| Crystal | Space group | Case | Functional | Remark | Result | observed |
|---|---|---|---|---|---|---|
| NpFe2Si2 | I4/mmm | - | DFT-LDA | - | density of states within about 0.2 eV of the Fermi energy 2.875 states/eV per atom; largest on-site spin moment 0.001 Bohr magnetons | - |
| Al3Nb | Pmm2, No. 25 | - | rSCAN | doubtful: it includes the strain energy of another functional's geometry | ΔE relative to Pm-3m 45.35 meV per atom | - |
| ZnMnBa2O2SeS | P3m1, No. 156 | on the lattice of Sr2MnZnO2SeS | HSE06 hybrid DFT | - | largest on-site spin moment 4.422 Bohr magnetons | - |
| AlGa3Pt4Sr2 | P-4m2, No. 115 | +2% uniaxial strain along [001], other dimensions held | r2SCAN meta-GGA | - | density of states within about 0.2 eV of the Fermi energy 0.464 states/eV per atom; strain-induced change in total energy 2.920 meV per atom; uniaxial normal stress (compression negative) 2.677 GPa | - |
| SnPb2S3 | Amm2, No. 38 | -1% uniaxial strain along [001] | rev-vdW-DF2 | doubtful | orientationally averaged effective hole mass (harmonic average) 0.347 m0 | - |
| Ag2HgGeSeTe3 | Aem2 | Cm order with 42% unlike pairs | GGA-PBEsol | - | E_f -0.1 eV atom⁻¹ | - |
| GaIrTiBe | F-43m, No. 216 | - | HSE06 hybrid DFT | - | volumetric mass density 10.01 g/cm^3; average nearest-neighbour interatomic distance 2.580 Å; unit cell dimension a 5.959 Å; average distance from the Be site to its 8 nearest neighbors 2.580 Å | - |
| WMoN4 | P-6m2, No. 187 | +3% biaxial strain in the (11-20) plane, other dimensions held | MS-PBEl | - | theoretical band gap Eg 0.9 eV | - |
| LaAuPb | P63mc | +1.5% shear strain between [1-100] and [0001] | r2SCAN meta-GGA | without LO-TO splitting | highest optical phonon frequency at Γ 138 cm-1 | - |
| SnGe2SiSe8 | P-4, No. 81 | -1% biaxial strain in the (100) plane | r2SCAN meta-GGA | - | strain-induced change in total energy 1.019 meV per atom; average in-plane normal stress (+ tensile, − compressive) -0.516 GPa | - |
| FeCo3 | I4/mmm | - | SevenNet-l3i5 (machine-learned potential) | - | wavenumber of the lowest-lying optical phonon at the Brillouin zone centre (negative if imaginary) 147.5 cm-1 | - |
| SnCuRuSc | F-43m, No. 216 | - | r2SCAN meta-GGA | - | atomic volume 16 Å3/atom | - |
| rocksaline MoMgN2 | - | +1.5% shear strain between [11-20] and [0001] | GGA-PBEsol | - | median optical transition energy E_med 4.669 eV; strain-induced change in total energy 1.208 meV per atom; shearing stress (τ) 2.686 GPa | - |
| CaGe3Te4 | Pm, No. 6 | - | GW (G0W0@r2SCAN) | - | strong-absorption onset (α = 10 μm⁻¹) 1.179 eV; spectral reflectance at 589 nm 52.05 %; real part of the complex refractive index at 589 nm 4.309; optical extinction coefficient at a wavelength of 589 nm 2.786; real part of the complex refractive index at 193 nm 1.099; optical extinction coefficient at a wavelength of 193 nm 2.031 | - |
| GaScCl6 | C2, No. 5 | - | PET-MAD-S 1.6+D3(BJ) (machine-learned potential) | without LO-TO splitting | highest optical phonon frequency at Γ 340 cm-1 | - |
| Co2PtCu | P4mm | - | EAM (force field) | - | wavenumber of the lowest-lying optical phonon at the Brillouin zone centre (negative if imaginary) 97.91 cm-1 | - |
| SnCd2S2Se | I4mm | - | GGA-PBEsol | - | atomic volume 22 Å3/atom | - |
| C32H26N2O4 | P-1, No. 2 | - | SevenNet-0+D3(BJ) (machine-learned potential) | doubtful: it relaxed to a cell whose proportions differ from the given one's by over 8% | GH 5.65 GPa; E_Hill 15.34 GPa; VRH Poisson's ratio 0.357 | - |
| MoZr2C2 | P-6m2, No. 187 | on the lattice of Ti2MoC2 | rSCAN | - | density of states within about 0.2 eV of the Fermi energy 0.275 states/eV per atom | - |
| GaAu2Mg2 | P4/mbm, No. 127 | - | PET-MAD-S 1.6 (machine-learned potential) | - | bulk modulus B 78 GPa | - |
| Zn3Al2Se6 | R3 | - | MACE-MPA-0 (machine-learned potential) | - | wavenumber of the lowest-lying optical phonon at the Brillouin zone centre (negative if imaginary) 58.27 cm-1 | - |
| Sc2TaC2 | C2/c | -2% biaxial strain in the (001) plane | r2SCAN-L | - | density of states within about 0.2 eV of the Fermi energy 0.357 states/eV per atom | - |
| AlGa2B2P5 | R3m, No. 160 | +2% uniaxial strain along [0001], other dimensions held | r2SCAN meta-GGA | - | orientationally averaged effective hole mass (harmonic average) 0.314 m0; strain-induced change in total energy 5.312 meV per atom; uniaxial normal stress (compression negative) 5.041 GPa | - |
| TlHBr2 | I4/mcm, No. 140 | - | DFT-LDA | doubtful: it includes the strain energy of another functional's geometry | E_f -0.7 eV atom⁻¹ | - |
| SnMg6O8 | Fm-3m, No. 225 | - | LAK | doubtful: it includes the strain energy of another functional's geometry | E_f -2.8 eV atom⁻¹ | - |
| C2H4N2NiSe4 | P21/c, No. 14 | on the lattice of C2H4N2NiS4 | N12 | doubtful | orientationally averaged effective hole mass (harmonic average) 3.377 m0 | - |
| Ag2Sr2PSb | P-6m2, No. 187 | at 1.5 GPa | HSE12 | - | theoretical smallest direct gap 0.556 eV | - |
| Sr3HfSnO7 | I4mm | - | evGW0@r2SCAN | - | theoretical band gap Eg 5.2 eV | - |
| Fe2NbZr3 | P4/mmm, No. 123 | - | HSE06 hybrid DFT | - | wavenumber of the lowest-lying optical phonon at the Brillouin zone centre (negative if imaginary) 97.17 cm-1 | - |
| HBr phase III | - | +2.4% biaxial strain in the (001) plane | r2SCAN+D3(BJ) | doubtful | unit cell dimension a 6.349 Å; unit-cell parameter c 5.312 Å | HBr (Cmc21): a = 6.12, b = 5.44, c = 5.614 Å (diffraction, on the paper's own axes) |
| C7H7ClO4 | P-1 | - | HSE06+D3 | - | theoretical band gap Eg 3.8 eV | - |
| In4Pt3IrSr2 | P-4m2, No. 115 | at 6 GPa | r2SCAN+D3(BJ)+SOC | - | atomic volume 21 Å3/atom | - |